DFT results

At the WC level, trinickel silicide (Pm-3m, No. 221) (remark: doubtful) shows a DOS within ~0.2 eV of EF of 0.455 states/eV per atom.

At the DFT (PBEsol) level, D022 tantalum trialuminide shows a DOS within ~0.2 eV of EF of 0.157 states/eV per atom and a mean Fermi speed of 3.431 10⁵ m/s.

At the DFT (PBE) level, Ge5Si3C2 (Cm, No. 8) shows a DOS within ~0.2 eV of EF of 0.065 states/eV per atom.

At the DFT (PBEsol) level, PbSnCdSe3 (I4mm) (at 8 GPa) shows a DOS within ~0.2 eV of EF of 0.115 states/eV per atom.

According to DFT (PBE), NbWO4 (Cmmm, No. 65) (uniaxial strain ε = -0.8% along [100]) (remark: doubtful: the average over energy may be far from the value at the Fermi level itself, and can even change the other way) has a DOS within ~0.2 eV of EF of 0.495 states/eV per atom.

According to WC, Co3NiB2 (Fmm2, No. 42) has a DOS within ~0.2 eV of EF of 1.205 states/eV per atom, a spin polarization near EF of -51.94 % and a maximum local spin moment of 0.856 μ_B.

According to vdW-DF-cx, CaNSe3 (R-3, No. 148) has a DOS within ~0.2 eV of EF of 0.157 states/eV per atom.

According to rev-vdW-DF2, HfTaC2 (P4/mmm) has a DOS within ~0.2 eV of EF of 0.263 states/eV per atom, a mean Fermi speed of 8.188 10⁵ m/s, a Voigt–Reuss–Hill shear modulus of 220.4 GPa, an E_VRH of 529.5 GPa, a C11 of 574.3 GPa and a C12 of 189.0 GPa. In experiments on HfTaC2 (alloy, Fm-3m), the Young's modulus is 549 GPa (95.7% dense).

According to DFT (PBEsol), Ti2CN (R-3m, No. 166) (keeping the Hf2CN lattice) has a DOS within ~0.2 eV of EF of 0.442 states/eV per atom and a mean Fermi speed of 4.712 10⁵ m/s.

At the rVV10 level, SnPtSe4 (P-3m1, No. 164) (ε_biax = -0.5% in the (0001) plane) shows a DOS within ~0.2 eV of EF of 0.176 states/eV per atom, a strain energy per atom of 0.411 meV per atom and a direction-averaged in-plane stress σip (positive for tension) of -0.584 GPa.

According to DFT (PBEsol), PtPd2NiSi2 (P3m1) has a DOS within ~0.2 eV of EF of 0.351 states/eV per atom.

According to rev-vdW-DF2, tungsten triselenide (P4/nmm, No. 129) (remark: doubtful) has a DOS within ~0.2 eV of EF of 0.243 states/eV per atom.

At the DFT (PBEsol) level, LaRh2InPb (I4mm) shows a DOS within ~0.2 eV of EF of 0.587 states/eV per atom.

According to DFT (PBE), Ag5CuGe2 (Pmm2, No. 25) (keeping the Ag5CuSn2 lattice) has a DOS within ~0.2 eV of EF of 0.281 states/eV per atom.

According to MS2, Pd2InSb (Pmn21, No. 31) has a DOS within ~0.2 eV of EF of 0.269 states/eV per atom.

At the DFT (PBEsol) level, A15 V3Co (remark: doubtful) shows a DOS within ~0.2 eV of EF of 0.763 states/eV per atom.